r2SCAN gives YZrCu2Ga2 in P-6m2 a volume of 17.9 Å³ per atom. HISS gives Sc3AlN4 in Amm2 a highest zone-centre vibration of the computed cell of 760.4 cm⁻¹. r²SCAN+D3(BJ) gives Hf2N2Se in Immm a volume of 17.3 Å³ per atom. r2SCAN predicts that KAlO2 in Pna2_1 has a volume of 14.5 Å³ per atom. As measured, KAlO2 (Pbca) has a volume of 14.35 Å³/atom (300 K, diffraction). PBEsol gives Be4Se3O in P-43m a static dielectric constant of 9.8. PBEsol gives Nb8Ag in I4/mmm (biaxially strained by -1% in the (001) plane) (remark: without LO-TO splitting) a highest zone-center phonon frequency of 232 cm⁻¹. HSE06 predicts that Ba2CrSbO6 in Fm-3m (biaxially strained by +1.5% in the (111) plane) (remark: doubtful: two programs disagree under PBEsol) has a lowest optical phonon at the zone centre (negative if imaginary) of 121.7 cm⁻¹. r2SCAN predicts that Ni4TeS3 in Pm (lattice fixed to that of Be4TeS3) has a density of states within about 0.2 eV of the Fermi level of 0.740 states/eV per atom. BLYP predicts that SnGe4Se2Te3 in Cm (remark: doubtful: it includes the strain energy of another functional's geometry) has a formation energy of -0.05 eV per atom. PBEsol predicts that wurtzite-derived ZnSiN2 (under +3.6% shear between [001] and [100]) has a calculated band gap of 3.36 eV. rVV10 gives Nb3SnS7Se in P3m1 a volume of 21.2 Å³ per atom. PET-OMat-S (machine-learned potential) gives MnMoF6 in R-3 (remark: without LO-TO splitting) a highest zone-center phonon frequency of 615 cm⁻¹. HSE06 predicts that Ba2CuO2F in R-3m (biaxially strained by +2% in the (0001) plane) has a calculated band gap of 3.71 eV. r2SCAN predicts that MoTa2W3 in P-3m1 has a volume of 16.4 Å³ per atom. HSE06 gives Nb2Ni2GeSi in P4mm (remark: doubtful: it includes the strain energy of another functional's geometry) a formation energy of -0.64 eV per atom. DD-r²SCANH+SOC predicts that Ga2TeS2 in I41md has a calculated band gap of 3.39 eV.